Calculated properties

SnAlInO5 [C2/m] / r2SCAN+rVV10 / theoretical band gap: 3.13 eV
GeO2 [I4/m] / DD-RSH-CAM with spin-orbit coupling / theoretical band gap: 6.93 eV [experiment: GeO2 (rutile, P42/mnm): band gap = 4.68 eV (10 K, optical absorption)]
Ni4Co3MnGe4 [P-3m1] / r2SCAN meta-GGA / theoretical band gap: 0.00 eV
AlB2P3 [Imm2] / HSE06 hybrid DFT / theoretical band gap: 1.16 eV
VH [I-4m2], no spin / r2SCAN meta-GGA / theoretical band gap: 0.00 eV
Bi2O3 [I2_13] / G0W0 with spin-orbit coupling / theoretical band gap: 2.61 eV [experiment: Bi2O3 (α, monoclinic, P21/c): band gap = 2.8 eV]
Be9BO9N [Cm] / HSE06 hybrid DFT / theoretical band gap: 8.86 eV
Os2PbO6 [P4/mmm] / HSE06 hybrid DFT / theoretical band gap: 1.61 eV
TiFe2GaC2 [P63/mmc] / r2SCAN meta-GGA / theoretical band gap: 0.00 eV
Sc2Ge2NF13 [P-1] / HSE06 hybrid DFT / theoretical band gap: 3.25 eV
CrMn2TeS2 [Ibam] / HSE06 hybrid DFT / theoretical band gap: 2.03 eV
Tb6CrBiTe [P-6] / r2SCAN meta-GGA (remark: 4f levels left out) / theoretical band gap: 0.00 eV
BaHgSnTe4 [Ama2] / G0W0 with spin-orbit coupling / theoretical band gap: 1.22 eV
FeGa6CrO12 [C2/c] / r2SCAN+U / theoretical band gap: 1.91 eV
YCu3O6 [P-1] / r2SCAN meta-GGA / theoretical band gap: 0.20 eV
AlB3N4 [P-43m] / HSE06 hybrid DFT / theoretical band gap: 4.95 eV